formula	space group	system	method	remark	result	measured
tetragonal O5VW	I4mm	-	revPBE	-	formation enthalpy -2.01 eV atom⁻¹	-
rhombohedral NiPt	R-3m	-	LDA	-	DOS near EF (about ±0.2 eV) 1.593 states/eV per atom; Fermi velocity averaged over the Fermi surface 3.240 10⁵ m/s; degree of spin polarisation around EF -58.40 %; largest single-site spin moment (m_max) 0.739 μB	Ni0.5Pt0.5 (alloy, Fm-3m): ordered moment = 0.28 μB (for Ni, magnetic diffuse neutron scattering)
tetragonal CuO	P4_2/mmc	-2% [100] uniaxial strain	PBEsol	-	mean atomic volume 10.6 Å^3/atom	unstrained CuO (C2/c): volume = 9.85 Å³/atom (diffraction)
tetragonal CuLaOTe	P4/nmm	-	PBEsol	-	theoretical bandgap energy 1.09 eV	band gap = 2.4 eV (powder, optical measurement)
trigonal SSe2TeTi2	P3m1	P = 2 GPa	LDA	-	Fermi-level density of states 0.573 states/eV per atom	-
hexagonal FeMnSi	P6_3/mmc	-	MACE-MPA-0 (machine-learned potential)	-	incompressibility 132 GPa	-
rhombohedral Pb2SeTe	R-3m	+1% (0001) biaxial strain	PBEsol	-	theoretical min. direct gap 0.435 eV	unstrained PbSe0.5Te0.5 (alloy, Fm-3m): band gap = 0.3 eV (300 K, optical gap)
orthorhombic KO6ScZr2	Amm2	-	PBEsol	-	theoretical bandgap energy 3.41 eV	-
V2H	I41/amd	-3% biaxial strain in the (001) plane	PBEsol	-	mean atomic volume 8.9 Å^3/atom	-
Ba3ZrTi2O9	P4mm	+1% uniaxial strain along [001], other dimensions held	rigid-ion Morse (force field)	doubtful	E_strained − E_unstrained 1.140 meV atom⁻¹; uniaxial tensile stress (negative in compression) 2.655 GPa	-
As5BiSe2Te7	-	two-dimensional crystal, lattice parameters set to BiSb5Se2Te7 values	BLYP	-	conduction band minimum below the vacuum level 4.65 eV	-
trigonal Ga2InN3	P3m1	-	LDA	-	incompressibility 177 GPa	-
trigonal N2NbTa	P-3m1	-	r²SCAN+rVV10	-	DOS near EF (about ±0.2 eV) 0.476 states/eV per atom	-
orthorhombic GeSi3	Cmcm	-	GFN1-xTB (tight binding)	-	elastic Debye temperature θD 449.6 K	-
galena (PbS)	Fm-3m	input structure: Pmmn, No. 59	PBE	-	incompressibility 51 GPa	bulk modulus = 58.6 GPa (galena, 298 K, adiabatic, from single-crystal constants)
wurtzite InN	-	P = 0.5 GPa	PBE	-	lattice constant a 3.580 angstrom; cell parameter along the c axis 5.788 angstrom; calculated density 6.661 g/cm^3; average nearest-neighbor distance 2.183 angstrom; ⟨d⟩ from the N site to its 4 NNs 2.185 angstrom	InN (hexagonal, P63mc) at ambient pressure: density = 6.88 g/cm³ (298 K); InN (wurtzite, P63mc) at ambient pressure: a = 3.548 Å (298 K)